Simulation summary

| compound | symmetry | case | experiment | method | remark | result |
|---|---|---|---|---|---|---|
| Fe8Co4Ni3Pd | Pmm2 | - | - | PET-OMat-S (machine-learned potential) | - | energy of formation 0.00 eV/atom |
| PtAu | R-3m | (11-20) surface, 8.4 Å film | - | DFT (PBEsol) | - | density of states within about 0.2 eV of the Fermi level 0.997 states/eV per atom |
| In₂GaAlO₆ | P-6m2 | - | - | HSE06@PBE | - | calculated widest gap near the Fermi level 3.792 eV; calculated gap between filled and empty levels 3.792 eV |
| MgPtO₂ | R-3m | (11-20)-oriented surface, 7.4-Å-thick slab | - | WC | - | density of states within about 0.2 eV of the Fermi level 0.906 states/eV per atom |
| PdAu | P4/nmm | (1 0 0)-oriented surface, 8.6-Å-thick slab | - | revPBE | - | calculated band gap 0.00 eV |
| distrontium germanide | Pnma | (0 1 0)-oriented surface, 5.1-Å-thick slab | - | revPBE+D3 | doubtful | calculated band gap 0.18 eV |
| WMo₂ReS₈ | Pmm2 | neutral Re antisite on the Mo site (site 1 of 2), cell size N_atoms = 24 | - | PBE+D3(BJ) | - | mean outward shift of the defect site's first shell of neighbours -0.008 Å; largest shift of a host atom 0.084 Å |
| GeSb2Te4 | R3m | neutral Sb vacancy (site 2 of 2), 28-atom cell, from the pure elements | - | rev-vdW-DF2 | - | defect formation energy 0.95 eV |
| InGa₃Se₃S | P3m1 | P replacing Se (site 1 of 3), site fraction 1/12 | - | PBE+D3(BJ) | doubtful: the moment doesn't fit the electron count, so bands are partly filled on this k-mesh | net spin moment of the cell 0.556 μB; largest spin moment on one atom 0.064 μB |
| BiSbS₃ | Cm | ultrathin sheet, 1-layer | - | PBE+D3(BJ) | - | ionization energy 6.18 eV |
| MoSi₃C₄ | P3m1 | neutral C vacancy (site 3 of 4), cell size N_atoms = 32 | - | rev-vdW-DF2 | - | density of states within about 0.4 eV of the Fermi level 0.349 states/eV per atom |
| Mo₂S₃Se | P3m1 | neutral Se vacancy, cell size N_atoms = 24 | Mo2S3Se (alloy, P63/mmc): optical gap = 1.79 eV (1 layer, photoluminescence) | SCAN | - | calculated widest gap near the Fermi level 0.350 eV; calculated gap between filled and empty levels 0.350 eV |